Computed values

CrBr₃ (chromium tribromide) (R-3) by rVV10 => spin moment per Cr atom 2.77 Bohr magnetons [experimental value: ordered moment = 2.74 μB (rhombohedral layered, for Cr, 6 K, neutron powder diffraction)]
hcp Cd (P63/mmc) by B3LYP => lattice constant a 3.044 angstrom, lattice parameter c 6.108 angstrom [experimental value: a = 2.96, c = 5.63 Å (hexagonal)]
orthorhombic copper cadmium germanium sulfide by rVV10 => volume per atom 20.7 Å^3/atom [experimental value: volume = 19.85 Å³/atom (diffraction)]
corundum-type Mg₄Ta₂O₉, with r2SCAN cell and atomic positions by QSGW with the vertex => calculated energy band gap 7.86 eV
chalcopyrite copper aluminum disulfide (I-42d) by LAK => calculated energy band gap 2.50 eV [experimental value: band gap = 3.45 eV]
AgVO₂(IO₃)₂ (Pccn) by DFT (PBE) => volume per atom 15.1 Å^3/atom
HgIn₂Se₄ (mercury indium selenide) (I-4) by BLYP => volume per atom 33.2 Å^3/atom [experimental value: volume = 28.00 Å³/atom (diffraction)]
zinc-blende AlAs (F-43m) by PBEsol, Reuss's bound at 300 K, on the crystal relaxed again in that => incompressibility 71 GPa [experimental value: bulk modulus = 77 GPa (zincblende)]
vulcanite copper monotelluride by revTPSS => volume per atom 22.3 Å^3/atom [experimental value: volume = 22.45 Å³/atom (diffraction)]
Fe₃Si (triiron silicide) (Fm-3m) by vdW-DF2 => elastic stiffness constant C33 241 GPa, elastic stiffness constant C44 114 GPa, elastic stiffness constant C66 114 GPa [experimental value: C44 = 135 GPa (single crystal, 293 K, ultrasonic)]
YbPO₄ (ytterbium phosphate) (I4₁/amd) by DFT-LDA (remark: the same as without the splitting, since it is a metal in LDA) => NAC-corrected ω_max at Γ 1059 cm^-1
CdI2-type cobalt(II) bromide by HSE06+D3 (remark: D3 may have made this false; in its own antiferromagnetic order) => magnetic moment per atom 0.00 Bohr magnetons per atom
Heusler Ni2TiGa (Fm-3m) by r2SCAN-L => lattice constant a 5.864 angstrom [experimental value: a = 5.88 Å (diffraction)]
IrSe2 (Pnma) by revTPSS => lattice constant a 21.041 angstrom, unit-cell edge length b 3.757 angstrom, lattice parameter c 5.953 angstrom [experimental value: a = 20.94, b = 3.74, c = 5.93 Å (diffraction, on the paper's own axes)]
NbSe₃ (niobium triselenide) (P2₁/m) by rVV10 => elastic stiffness constant C33 84.4 GPa, elastic stiffness constant C44 27.6 GPa, elastic stiffness constant C66 16.0 GPa
Be₃Mn₄Si₃O₁₂S (P-43n) by PBE+D3 (remark: D3 may have made this false; in its own antiferromagnetic order) => magnetic moment per atom 0.00 Bohr magnetons per atom
sylvanite (AgAuTe₄) by SCAN => E_form -0.12 eV/atom
LaCoGe₃ (I4mm) by B3LYP => lattice constant a 4.402 angstrom, lattice parameter c 9.987 angstrom [experimental value: a = 4.351, c = 9.872 Å (tetragonal BaNiSn3 type, 300 K, powder X-ray diffraction)]
K2PdSe10 (Pbam) by DFT-LDA => lattice constant a 8.025 angstrom, unit-cell edge length b 15.941 angstrom, lattice parameter c 10.706 angstrom
InAs (indium arsenide) by vdW-DF-cx (remark: without LO-TO splitting) => maximum zone-center phonon frequency (no LO-TO splitting) 208 cm^-1 [experimental value: highest zone-centre phonon = 217.3 cm⁻¹ (zinc blende, 300 K, Raman)]
cubic strontium titanate by HSEsol (remark: of the electrons alone, at long wavelengths) => optical index n 2.26, Δn 0.000 [experimental value: refractive index = 2.409 (single crystal, at 589 nm, Verneuil boule); SrTiO3 (phase not stated): size of the birefringence = 0.0024 (single crystal, fully 18O-substituted, approximate low-temperature maximum, under 1.40 kV/cm along [110], rotating analyzer)]
altaite (lead telluride), geometry optimized at the r²SCAN+rVV10 level by DD-r2SCANH => calculated lowest direct bandgap 1.19 eV [experimental value: smallest direct gap = 0.32 eV (rocksalt, 300 K, direct)]
C15 ScIr2 (Fd-3m) by LAK => E_form -0.83 eV/atom [experimental value: formation enthalpy = -0.687 eV per atom (by direct synthesis calorimetry)]
delafossite cuprous ferrite by r2SCAN+D4 => spin moment per Fe atom 3.86 Bohr magnetons [experimental value: ordered moment = 4.4 μB (for Fe, by neutron diffraction)]